crystal & space group & system & theory & remark & energy of formation [eV per atom] & experimental value \\
\hline
Ag3PS4 & Pmn21 & - & DFT-r2SCAN & doubtful: it includes the strain energy of another functional's geometry & -0.27 & - \\
In$_{5}$Al$_{2}$P$_{6}$As & Imm2 & - & DFT-PBE & - & -0.33 & - \\
LiHg$_{3}$ & P6$_{3}$/mmc & - & vdW-DF-cx & doubtful: it includes the strain energy of another functional's geometry & -0.23 & formation enthalpy -112.1 kJ/mol (291 K, thermochemical data quoted from Bichowsky and Rossini) \\
MoReS$_{4}$ & C2/m & ultrathin sheet, 1 layer & r2SCAN+D3(BJ)-ATM & doubtful: it includes the strain energy of another functional's geometry & -0.69 & - \\
TiTaC$_{2}$ & R$\bar{3}$m & - & MACE-MPA-0 (machine-learned potential) & - & -0.82 & - \\
Ta$_{2}$NbGe$_{6}$ & C222 & - & DFT (LDA) & doubtful: it includes the strain energy of another functional's geometry & -0.36 & - \\
VS2 & P-3m1 & sheet, 1 layer & DFT-r2SCAN & doubtful: it includes the strain energy of another functional's geometry & -0.96 & - \\
Cd$_{8}$TeS$_{3}$Se$_{4}$ & R3m & - & DFT-PBEsol & - & -0.54 & - \\
HfZr$_{2}$CN$_{2}$ & Imm2 & - & DFT-PBEsol & - & -1.68 & - \\
BiSc$_{3}$Se$_{2}$S$_{4}$ & - & ultrathin sheet & DFT (LDA) & doubtful: it includes the strain energy of another functional's geometry & -1.48 & - \\
TiNb$_{2}$Al$_{9}$ & C2/m & - & DFT-PBE & doubtful: it includes the strain energy of another functional's geometry & -0.42 & - \\
HfSnS$_{3}$Se & Cm & - & MACE-MPA-0 (machine-learned potential) & doubtful: it includes the strain energy of another functional's geometry & -0.91 & - \\
Ga$_{4}$Al$_{2}$AsP$_{5}$ & P1 & - & DFT-PBEsol & - & -0.43 & - \\
Ga$_{3}$PAsSb & P3m1 & - & PET-OMat-S (machine-learned potential) & - & -0.24 & - \\
GaAl$_{2}$As$_{3}$ & Imm2 & - & MACE-MPA-0+D3(BJ) (machine-learned potential) & - & -0.39 & - \\
Ta$_{2}$Mo$_{8}$Ge$_{3}$Si$_{3}$ & C2 & - & DFT-PBE & - & -0.27 & - \\
Ir$_{4}$Pt$_{2}$CoNiSi$_{8}$ & Cm & - & DFT (LDA) & - & -0.73 & - \\
FeCu$_{3}$Co$_{4}$Mn$_{4}$Ni$_{4}$ & I4mm & - & DFT-PBE & - & 0.04 & - \\
Co$_{2}$AlSi$_{2}$ & P$\bar{3}$m1 & - & revPBE & doubtful: it includes the strain energy of another functional's geometry & -0.47 & - \\
rock-salt ZrN & Fm-3m & - & DFT (LDA) & doubtful: it includes the strain energy of another functional's geometry & -2.41 & formation enthalpy -87 kcal/mol (298 K) \\
Li$_{8}$HfO$_{6}$ & R$\bar{3}$ & - & DFT-PBEsol & - & -2.31 & - \\
anatase-type SnO$_{2}$ & - & - & PBE+D3(BJ) & doubtful: it includes the strain energy of another functional's geometry & -1.63 & SnO2 (tetragonal, P42/mnm): formation enthalpy -580.7 kJ/mol (298 K) \\
K$_{2}$Na$_{4}$MnCl$_{8}$ & I4/mmm & - & PET-OMat-S (machine-learned potential) & - & -1.84 & - \\
Ca6N2AsP & Pmn21 & - & PET-MAD-S 1.6 (machine-learned potential) & - & -1.27 & - \\